First-principles data

cuprite red copper oxide (+1.5% isotropic strain within the (001) plane) was studied in rigid-ion Morse (force field), where its mean atomic volume equals 12.9 Å3/atom. As measured, unstrained Cu2O (Pn-3m) has a volume of 12.97 Å³/atom (diffraction). Within GFN1-xTB (tight binding), indium aluminum phosphide (InAlP2) (P-4m2) (-1% isotropic strain within the (001) plane) is found to have a mean atomic volume of 23.6 Å3/atom. Within optB88-vdW, 3R-moly disulfide (under an applied pressure of 4 GPa) is found to have a mean atomic volume of 17.1 Å3/atom. Measurements on MoS2 (R3m) at ambient pressure find a volume of 17.68 Å³/atom (diffraction). tantalum tungsten molybdenum nitride (TaWMo2N2) (P21/m) (-3% [100] uniaxial strain) was studied in PBEsol, where its mean atomic volume equals 11.8 Å3/atom. CsCl-type ruthenium monosilicide was studied in PBEsol, where its mean atomic volume equals 12.3 Å3/atom. HgTe (F-43m) was studied in PBEsol, where its mean atomic volume equals 34.5 Å3/atom. In the lab, HgTe (F-43m) shows a volume of 33.85 Å³/atom (diffraction). Within SevenNet-0 (machine-learned potential), barium lead titanium oxide (BaPbTi2O6) (I4mm) (+2% isotropic strain within the (110) plane) is found to have a mean atomic volume of 14.8 Å3/atom. BrI2PbRb (P4/mmm) (under an applied pressure of 2 GPa) was studied in PET-OMat-S (machine-learned potential), where its mean atomic volume equals 44.2 Å3/atom. Within MACE-MPA-0 (machine-learned potential), Ag2PbGeTe4 (Ama2) is found to have a mean atomic volume of 32.0 Å3/atom. Within PBEsol, Si3Sb4 (P63/m) is found to have a mean atomic volume of 31.4 Å3/atom. Within vdW-DF-C09, palladium nickel telluride (PdNiTe4) (P2/m) (-3% isotropic strain within the (001) plane) is found to have a mean atomic volume of 22.7 Å3/atom. Within PBEsol, scandium indium nitride (Sc6InN7) (R-3m) (+3% isotropic strain within the (0001) plane) is found to have a mean atomic volume of 11.9 Å3/atom. Within MACE-MPA-0 (machine-learned potential), intermetallic RhCo (P3m1) (-1.2% isotropic strain within the (0001) plane) is found to have a mean atomic volume of 12.7 Å3/atom. PPdPtSb (P3m1) was studied in PBE, where its mean atomic volume equals 19.2 Å3/atom. Ag2InSn (P4/mmm) (+1% biaxial strain in the (001) plane) was studied in PET-MAD-S 1.6 (machine-learned potential), where its mean atomic volume equals 21.1 Å3/atom. Within PBEsol, Cl9Rb3Sb2 (P321) (remark: doubtful) is found to have a mean atomic volume of 31.9 Å3/atom. Within PBE, intermetallic VPtNi (Imm2) is found to have a mean atomic volume of 13.1 Å3/atom. Within LDA, cubic indium mononitride (-3% isotropic strain within the (001) plane) is found to have a mean atomic volume of 14.8 Å3/atom. Measurements on unstrained InN (P63mc) find a volume of 15.39 Å³/atom (diffraction). Ba2BiTaO6 (R-3) (+1% biaxial strain in the (0001) plane) was studied in PBEsol, where its mean atomic volume equals 15.8 Å3/atom. Within PBE, Ag2BiNbO6 (R-3) is found to have a mean atomic volume of 13.2 Å3/atom. barium hafnium oxide (Ba3HfO5) (I4/mcm) was studied in r2SCAN, where its mean atomic volume equals 18.6 Å3/atom. intermetallic WMoCo6 (P-6m2) (-1% isotropic strain within the (0001) plane) was studied in PBEsol, where its mean atomic volume equals 11.0 Å3/atom. Within PET-OMAD-S (machine-learned potential), lanthanum scandium aluminum nitride (LaSc2AlN4) (P2/m) is found to have a mean atomic volume of 12.5 Å3/atom. manganese metastannate (R3c) was studied in SevenNet-l3i5 (machine-learned potential), where its mean atomic volume equals 12.3 Å3/atom. As measured, MnSnO3 (R-3) has a volume of 12.02 Å³/atom (diffraction).